{"formula": "Rb2TeS4", "sg": "C2/m, monoclinic", "xc": "r2SCAN+rVV10", "theoretical band gap [eV]": 1.8}
{"formula": "PdAgRb2Cl5", "sg": "P4/mmm, tetragonal", "xc": "an optimally tuned hybrid with spin-orbit coupling", "theoretical band gap [eV]": 2.7}
{"formula": "ScBiPbSe4", "sg": "P2/m, monoclinic", "xc": "r2SCAN+rVV10", "theoretical band gap [eV]": 0.5}
{"formula": "ZrZn3SrN4", "sg": "P4_2/m, tetragonal", "xc": "HSE", "theoretical band gap [eV]": 2.8}
{"formula": "NaMgVO4", "sg": "Cmcm", "xc": "r²SCAN", "theoretical band gap [eV]": 4.0}
{"formula": "KYTe2O6", "sg": "Pnma, orthorhombic", "xc": "HSE", "theoretical band gap [eV]": 4.2}
{"formula": "IrCaRbH6", "sg": "P3m1, trigonal", "xc": "HSE", "theoretical band gap [eV]": 4.6}
{"formula": "TiOF", "sg": "P2_1/c, monoclinic", "xc": "r2SCAN+rVV10", "theoretical band gap [eV]": 0.0}
{"formula": "Pa7LiP4S12", "sg": "P1, triclinic", "xc": "HSE06 with spin-orbit coupling", "theoretical band gap [eV]": 1.3}
{"formula": "cubic NaTaO3", "sg": "Pm-3m", "xc": "HSE", "theoretical band gap [eV]": 3.7, "experimental value": "NaTaO3 (perovskite): band gap 4.0 eV (approximate value)"}
{"formula": "AlBaSiH", "sg": "P3m1, trigonal", "xc": "G0W0 with spin-orbit coupling", "theoretical band gap [eV]": 1.3}
{"formula": "Bi2Pb3Se6", "sg": "R-3m, rhombohedral", "xc": "r2SCAN+rVV10", "theoretical band gap [eV]": 0.7}
{"formula": "Cu2SrLi2As2", "sg": "R-3m, rhombohedral", "xc": "r²SCAN", "theoretical band gap [eV]": 0.0}
{"formula": "Pb2Si5O12", "sg": "I-4, tetragonal", "xc": "r²SCAN", "theoretical band gap [eV]": 3.5}
{"formula": "fcc TbH3", "xc": "HSE", "remark": "4f levels left out", "theoretical band gap [eV]": 0.0}
{"formula": "Li4SeBr2", "sg": "R3m, rhombohedral", "xc": "r2SCAN+rVV10", "theoretical band gap [eV]": 3.6}
{"formula": "ZnAgCa", "sg": "Pnma, orthorhombic", "xc": "r²SCAN", "theoretical band gap [eV]": 0.0}
{"formula": "chalcopyrite MgSiAs2", "xc": "GW (G0W0@r2SCAN)", "theoretical band gap [eV]": 2.1, "experimental value": "band gap 1.83 eV"}
{"formula": "Hg2Sb3I", "sg": "C2/c, monoclinic", "xc": "r2SCAN+rVV10", "theoretical band gap [eV]": 1.0}
{"formula": "Nb3Na2RbO9", "sg": "P3c1, trigonal", "xc": "HSE", "theoretical band gap [eV]": 3.9}
{"formula": "Ti9Zr5S28", "sg": "P2/m, monoclinic", "xc": "HSE", "theoretical band gap [eV]": 0.8}
{"formula": "AlGaGeO5", "sg": "Cc, monoclinic", "xc": "r²SCAN", "theoretical band gap [eV]": 4.1}
{"formula": "NaF", "sg": "P4_2/mcm, tetragonal", "xc": "r2SCAN+rVV10", "theoretical band gap [eV]": 6.3, "experimental value": "NaF (phase not stated): band gap 11.5 eV (approximate, exciton absorption not clearly separated, optical absorption)"}
{"formula": "cubic perovskite SnBaO3", "xc": "DD-r2SCANH with spin-orbit coupling", "theoretical band gap [eV]": 3.6, "experimental value": "band gap 3.0 eV (cubic perovskite, indirect, approximate)"}
{"formula": "RuAcGe", "sg": "P4/nmm, tetragonal", "xc": "r²SCAN", "theoretical band gap [eV]": 0.0}
{"formula": "Zn2GaO5B", "sg": "Pbam, orthorhombic", "xc": "G0W0 with spin-orbit coupling", "theoretical band gap [eV]": 5.1}
{"formula": "Au2BaSi2", "sg": "I4/mmm, tetragonal", "xc": "GGA-PBEsol", "theoretical band gap [eV]": 0.0}
{"formula": "Ga3Ba3Si2AsO14", "sg": "P321, trigonal", "xc": "r²SCAN", "theoretical band gap [eV]": 4.2}
{"formula": "Ba5O6H2", "sg": "P-3m1, trigonal", "xc": "HSE06+D3", "theoretical band gap [eV]": 3.6}
{"formula": "PbOHBr", "sg": "R3m, rhombohedral", "xc": "r²SCAN", "theoretical band gap [eV]": 3.4}
{"formula": "In2LaI5", "sg": "Amm2, orthorhombic", "xc": "HSE06+D3", "theoretical band gap [eV]": 1.2}
{"formula": "TaSnNF4", "sg": "P4, tetragonal", "xc": "HSE", "theoretical band gap [eV]": 3.1}